orthorhombic FeSTe(0 1 0) (Pmn2₁, No. 31), 4.9 Å thick / r²SCAN (remark: doubtful) / E_vac − E_F: 5.1 eV
rhombohedral ordered Ga₀.₅Al₀.₅P (R3m, No. 160), neutral aluminum-site vacancy (VAl), 28-atom supercell, referenced to the pure elements / LDA (remark: doubtful: it includes the strain energy of another functional's geometry) / defect formation energy: 3.2 eV
orthorhombic Co₃Fe₂Ni₃ (Pmmm, No. 47), manganese at the nickel position (MnNi) (site 3 of 3), doped with 16.7% manganese / WC / D(E) averaged from about 0.4 eV below to about 0.4 eV above E_F: 1.022 states/eV per atom / spin polarisation near the Fermi level: -36.27 % / total magnetization of the cell: 26.08 μB / maximum spin magnetic moment on a single atom: 2.871 μB
Ta2O5 (Pmmn), (010) surface, 6.5 Å film / HSE06@PBE / theoretical minimum direct band gap: 4.804 eV; vs measured: bulk Ta2O5 (Amm2): band gap 4.0 eV (powder, diffuse reflectance)
SnPtSe4 (P-3m1), Bi substituting for Sn, 1 in 4 / vdW-DF-C09 (remark: doubtful: it includes the strain energy of another functional's geometry) / energy of substitution: 0.7 eV
cubic CdF₃Rb (Pm-3m, No. 221), neutral fluorine-site vacancy (VF), 40 atoms/cell / GGA-PBEsol (remark: doubtful) / total magnetization of the cell: 0.000 μB / maximum spin magnetic moment on a single atom: 0.000 μB
tetragonal Li₃PS₂Se₂ (P-42₁m, No. 113) / PBE+D3 / theoretical largest gap near E_F: 1.934 eV / theoretical energy gap between occupied and unoccupied states: 1.934 eV
β-N₄Si₃(0001), 4.4 Å thick / r²SCAN / CBM depth below vacuum: 4.3 eV; vs measured: N4Si3 (amorphous): electron affinity 2.1 eV
rhombohedral Al₆GaN₇ (R3m, No. 160), mercury at the aluminum position (HgAl) (site 4 of 6), doped with 16.7% mercury / GGA-PBEsol (remark: doubtful) / total magnetization of the cell: 1 μB / maximum spin magnetic moment on a single atom: 0.651 μB
orthorhombic AlH₃(0 1 0) (Pnnm, No. 58), 11.1 Å thick / LDA / VBM depth below vacuum: 6.3 eV
monoclinic Cd₅Se₃Te₃Zn (Cm, No. 8), neutral selenium-site vacancy (VSe) (site 2 of 3), 36 atoms/cell / LDA / theoretical largest gap near E_F: 0.763 eV / theoretical energy gap between occupied and unoccupied states: 0.763 eV
CuPt-ordered In₀.₅Ga₀.₅Sb (R3m, No. 160) / PBE+D3 / D(E) averaged from about 0.4 eV below to about 0.4 eV above E_F: 0.059 states/eV per atom
monoclinic ordered W₀.₅Mo₀.₅S₁.₅Se₀.₅ (Cm, No. 8), iron at the molybdenum position (FeMo) (next to 5 S and 1 Se), 1 out of 4 / r2SCAN+rVV10 / total magnetization of the cell: 2 μB / maximum spin magnetic moment on a single atom: 2.380 μB
triclinic As₂In₄NP (P1, No. 1), neutral interstitial oxygen atom (Oᵢ), 32-atom supercell, referenced to the pure elements / GGA-PBE / defect formation energy: -1.6 eV
K4HgP2 (R-3m), neutral P vacancy, 28-atom cell / GGA-PBE / theoretical largest gap near E_F: 1.035 eV / theoretical energy gap between occupied and unoccupied states: 0.000 eV
rhombohedral HgIn (R-3m, No. 166), zinc at the indium position (ZnIn), +2.4% biaxial strain in the (0001) plane, 1/16 doping / GGA-PBEsol / D(E) averaged from about 0.4 eV below to about 0.4 eV above E_F: 0.419 states/eV per atom
orthorhombic Li₃O₄Ta (Pmn2₁, No. 31), neutral tantalum-site vacancy (VTa), 32-atom supercell, referenced to the pure elements / GGA-PBEsol / defect formation energy: 13.8 eV
tetragonal O₄PbZr (I4₁/amd, No. 141) / HSE06@PBE / theoretical band gap E_g: 2.3 eV
NbWS2Se2 (Pm) / rev-vdW-DF2 / average volume per atom: 20 A^3/atom
ZB InP, neutral interstitial oxygen atom (Oᵢ), In-rich environment, 32 atoms per supercell / SevenNet-0 (machine-learned potential) / defect formation energy: -1.0 eV
GeSi3O8 (Cmmm), neutral O vacancy (site 3 of 3), 24-atom cell, from the pure elements / MACE-MPA-0 (machine-learned potential) / defect formation energy: 5.2 eV
TiPtS2Se2 (P-3m1), Fe substituting for Pt, 1 in 4 / vdW-DF-C09 / D(E) averaged from about 0.4 eV below to about 0.4 eV above E_F: 0.337 states/eV per atom / spin polarisation near the Fermi level: -28.79 % / total magnetization of the cell: 1.38 μB / maximum spin magnetic moment on a single atom: 1.343 μB
monoclinic GeO₆Si₂ (C2, No. 5), neutral interstitial fluorine atom (Fᵢ), 36 atoms/cell / r²SCAN / total magnetization of the cell: 1 μB / maximum spin magnetic moment on a single atom: 0.500 μB
Hf3GeSe6S2, sheet / LDA / theoretical band gap E_g: 0.0 eV
orthorhombic ordered W₀.₅Mo₀.₅GeSi(0 1 0) (Amm2, No. 38), 9.3 Å thick / revPBE (remark: doubtful: it includes the strain energy of another functional's geometry) / surface formation energy: 1.8 J/m2
rhombohedral Al₂C₃Zr₅ (R-3m, No. 166), neutral aluminum-site vacancy (VAl), 30 atoms/cell / GGA-PBEsol / D(E) averaged from about 0.4 eV below to about 0.4 eV above E_F: 0.427 states/eV per atom
CdCl2-type Cl₂Co (R-3m, No. 166), two-dimensional (2D) nanosheet, number of layers: 1 / LDA (VWN)+U / maximum spin magnetic moment on a single atom: 2.664 μB
TiTaNbC3 (I4mm), (110) surface, 8.9 Å film / r2SCAN+rVV10 / E_vac − E_F: 3.8 eV
Pb5S4Te (R-3m), (11-20) surface, 8.6 Å film / r²SCAN / CBM depth below vacuum: 3.3 eV
monoclinic ordered Al₁.₅Ga₀.₅O₃ (Cm, No. 8) / GGA-PBEsol / ρ: 4.238 g cm⁻³ / avg. NN distance r_NN: 1.818 angstrom / a-axis lattice constant: 11.92 angstrom / lattice constant b: 2.942 angstrom / cell parameter along the c axis: 5.685 angstrom / conventional unit-cell parameter β: 104.1 degrees
cubic Cu₄OS(1 1 0) (P-43m, No. 215), 9.6 Å thick / LDA (remark: doubtful: it includes the strain energy of another functional's geometry) / surface formation energy: 0.5 J/m2
wurtzite MgTe(10-10) (P6₃mc, No. 186), 4.0 Å thick / WC / theoretical band gap E_g: 2.9 eV; vs measured: bulk MgTe (β, wurtzite, P63mc): band gap 3.49 eV (direct)